Computed values

crystal & space group & case & functional & remark & result & measured \\
\hline
ordered Sr$_{0.5}$Ca$_{0.5}$O & P-6m2 & +2% uniaxial strain along [1-100] & rigid-ion Morse (force field) & - & energy relative to the unstrained cell 2.050 meV/atom; uniaxial stress, positive in tension 2.182 GPa & - \\
PbSe & P63/mmc & - & SevenNet-0 (machine-learned potential) & without LO-TO splitting & highest zone-center phonon 98 cm-1 & - \\
CuGeO$_4$Sn$_2$ & Cm & - & rev-vdW-DF2 & - & density of states within about 0.2 eV of the Fermi level 0.454 states/eV per atom; spin polarisation near the Fermi level -7.42 %; largest spin moment on one atom 0.198 μB & - \\
O$_2$Ti & Fd-3m & - & LDA & without LO-TO splitting & highest zone-center phonon 1011 cm-1 & O2Ti (rutile, P42/mnm): highest zone-centre phonon 826 cm⁻¹ (Raman) \\
FeMnTiV & P4mm & at 2.5 GPa & PBEsol & - & volume 11.9 Å³/atom & - \\
MoO$_4$Ta & P-6m2 & - & PBE & - & density of states within about 0.2 eV of the Fermi level 0.491 states/eV per atom & - \\
Li$_2$NbS$_7$SrTa & Cmmm & - & revPBE & doubtful: it includes the strain energy of another functional's geometry & formation energy -1.04 eV/atom & - \\
O$_5$TiW & Cc & - & HSE06 & - & calculated band gap 3.24 eV & - \\
HfN$_3$NbTi & I4mm & - & PBEsol & - & volume 10.5 Å³/atom & - \\
BiSe$_4$Ta & P-6m2 & +0.75% biaxial strain in the (0001) plane & WC & - & calculated band gap 0.00 eV & - \\
RuFeTe4 & P2/m, No. 10 & ε_[010] = +1%, uniaxial & LDA & without LO-TO splitting & highest zone-center phonon 280 cm-1 & - \\
KLiTe2 & P63/mmc & at 6 GPa & AM05 & - & lowest optical phonon at the zone centre (negative if imaginary) -29.85 cm⁻¹ & - \\